Simulation summary

Crystal  Symmetry  Theory  Formation enthalpy [eV atom⁻¹]  experiment
monoclinic C₁₇H₂₀Br₂O  P2₁  r2SCAN+rVV10  -0.12  -
trigonal Cs₃Li₂YBr₉  P-3m1  r2SCAN+rVV10  -1.86  -
orthorhombic BaCuAs₂  Cmcm  DFT-r2SCAN  -0.74  -
hexagonal Zr₃Rh₂CuAl₃  P-62m  DFT-r2SCAN  -0.77  -
trigonal NiInPuO₆  P-31c  r2SCAN+U  -2.00  -
tetragonal NpCu₂Ge₂  I4/mmm  DFT-r2SCAN  -0.45  -
monoclinic RbK₂PuF₆  P2₁/c  DFT-r2SCAN  -3.40  -
orthorhombic La₄Cu₃Ge  Pmm2  DFT-r2SCAN  -0.34  -
orthorhombic Mg₈Pd₂Sn  Imm2  DFT-r2SCAN  -0.32  -
trigonal KCeCr₂O₈  P-3m1  r2SCAN+U  -2.30  -
Ba2GeSb2  C2/m  r2SCAN+rVV10  -0.93  -
rhombohedral BiAm₃Sn₄O₁₄  R-3m  DFT-r2SCAN  -2.34  -
tetragonal SrMg₂RhGa  P4/mmm  DFT-r2SCAN  -0.40  -
monoclinic Cs₂CrNp₂S₆  C2/m  r2SCAN+rVV10  -1.64  -
Cs3Ac(AsO4)2  P-3m1  DFT-r2SCAN  -2.19  -
monoclinic TlPuV₂O₈  C2/m  r2SCAN+U  -2.36  -
monoclinic RbMgHgBr₅  C2/c  r2SCAN+rVV10  -1.32  -
rhombohedral Bi₆SbO₁₂  R-3  DFT-r2SCAN  -1.28  -
monoclinic NiPd₃Se₈  C2/m  r2SCAN+rVV10  -0.32  -
orthorhombic BiF₃  Pnma  DFT-r2SCAN  -2.59  formation enthalpy -899.6 kJ/mol (solution calorimetry)
tetragonal CoIrPd  I4mm  DFT-r2SCAN  0.09  -
trigonal KSO₃Cl  P-3m1  DFT-r2SCAN  -1.61  -
rhombohedral Ca₄Zn₃Al  R-3m  DFT-r2SCAN  -0.23  -
CdCr2SnO6  R3  r2SCAN+U  -2.00  -